DFT results

We ran HSE06@PBE on Sn3GeO8 (Immm) and found that its calculated VBM–CBM gap is 2.8 eV.
We ran DFT-HSE06 on ordered PbS₀.₂₅Se₀.₅Te₀.₂₅ (C2/m, #12) (uniaxial [010] strain of +2%, laterally clamped) and found that its calculated VBM–CBM gap is 0.8 eV.
When MnFeNi₆ (P4/mmm, #123) (-3% (001) biaxial strain) is calculated with DFT-PBEsol, the average volume per atom is 10 Å3/atom.
When infinite-layer CaCoO₂ (P4/mmm, #123) (+1.6% uniaxial deformation along [100]) is calculated with DFT-PBE, the net magnetic moment μ is 0.5 μB per atom.
We ran WC on gray antimony (Sb) and found that its average volume per atom is 30 Å3/atom. In the lab, Sb (R-3m) shows a volume of 30.20 Å³/atom (diffraction).
We ran DFT-PBEsol on MnFeCo₂ (P2/m, #10) (-1.2% (010) biaxial strain) and found that its d_max from Fe to its first coordination shell is 2.411 Å and its εzz (z normal to the (010) plane) is 0.863 %.
When C₃Si₂ (R3m, #160) (-1% (112̄0) biaxial strain) is calculated with GFN1-xTB (tight binding), the average volume per atom is 10 Å3/atom.
When VN (P63/mmc) is calculated with DFT-PBE, the density of states within about 0.2 eV of the Fermi energy is 0.496 states/eV per atom and the average vF is 2.595 10⁵ m/s.
When L11 NiCu (R3̄m, #166) (-1.6% uniaxial deformation along [11̄00]) is calculated with EAM (force field), the energy relative to the unstrained structure is 1.743 meV per atom and the uniaxial stress (+ tensile, − compressive) is -3.025 GPa.
When a two-dimensional (2D) nanosheet of WSSe (strained -1% along both in-plane axes) is calculated with HSE03 (remark: doubtful), the electron affinity is 3.2 eV.
When NbWS₄ (P6̄m2, #187) (+1.6% (0001) biaxial strain) is calculated with DFT (LDA), the density of states within about 0.2 eV of the Fermi energy is 0.449 states/eV per atom.
When Ca₂SnPI₃ (P4/mmm, #123) is calculated with DFT-r2SCAN, the average volume per atom is 34 Å3/atom.
When ordered Sr₀.₇₅Ca₀.₂₅Se (Cmmm, #65) (-0.8% (001) biaxial strain) is calculated with r2SCANh, the calculated VBM–CBM gap is 3.2 eV.
We ran PET-MAD-S 1.6+D3(BJ) (machine-learned potential) on ordered Ge₀.₅Si₀.₅O₂ (P321, #150) (-1% uniaxial deformation along [0001]) and found that its energy relative to the unstrained structure is 0.939 meV per atom and its uniaxial stress (+ tensile, − compressive) is -1.859 GPa.
We ran DFT (LDA) on LaScO3 (R-3c) (at 4 GPa) and found that its lattice parameter a is 5.666 Å, its cell parameter along the c axis is 13.45 Å, its theoretical density is 6.179 g cm⁻³, its mean nearest-neighbour distance is 2.102 Å, its min. La–1NN distance is 2.323 Å and its d_max from La to its first coordination shell is 2.323 Å. Experiment gives LaScO3 (perovskite, Pnma) at ambient pressure a density of 5.786 g/cm³ (from unit-cell volume).
We ran DFT (LDA) on LaAs₃O₈ (Cm, #8) (at a pressure of 3 GPa) and found that its calculated VBM–CBM gap is 0.9 eV.
We ran DFT (LDA) on SnSi3C4 (Amm2) (remark: doubtful: it includes the strain energy of another functional's geometry) and found that its formation energy per atom is 0.1 eV per atom.
We ran PBEsol+D3 on ordered In₀.₅Ga₀.₅N (P3m1, #156) and found that its average volume per atom is 13 Å3/atom.
We ran DFT-PBE on α-BeSO₄ and found that its average volume per atom is 12 Å3/atom. Experiment gives it a volume of 11.59 Å³/atom (diffraction).
When BaSrHf2O6 (Fm-3m) (-3.6% biaxial strain in the (001) plane) is calculated with DFT-r2SCAN, the theoretical density is 8.402 g cm⁻³, the mean nearest-neighbour distance is 2.181 Å, the min. Ba–1NN distance is 2.819 Å, the d_max from Ba to its first coordination shell is 2.901 Å and the εzz (z normal to the (001) plane) is 1.920 %.
When ordered LiTa₀.₅Nb₀.₅O₃ (R3, #146) is calculated with DFT-r2SCAN, the calculated Eg^dir is 4.004 eV.
We ran DFT-PBEsol on ordered PbGe₀.₅Sn₀.₅ (P3m1, #156) and found that its theoretical density is 7.736 g cm⁻³, its mean nearest-neighbour distance is 2.761 Å, its lattice parameter a is 3.997 Å, its cell parameter along the c axis is 9.399 Å and its mean bond length between the Pb site and its 4 nearest neighbours is 3.207 Å.
We ran PBE+D3(BJ) on zincblende InSb (F4̄3m, #216) (-2% uniaxial deformation along [001]) and found that its energy relative to the unstrained structure is 1.384 meV per atom and its uniaxial stress (+ tensile, − compressive) is -0.644 GPa.
We ran PBE+D3(BJ) on Mo2S3Se (Pmm2) and found that its d_max from Mo to its first coordination shell is 2.522 Å.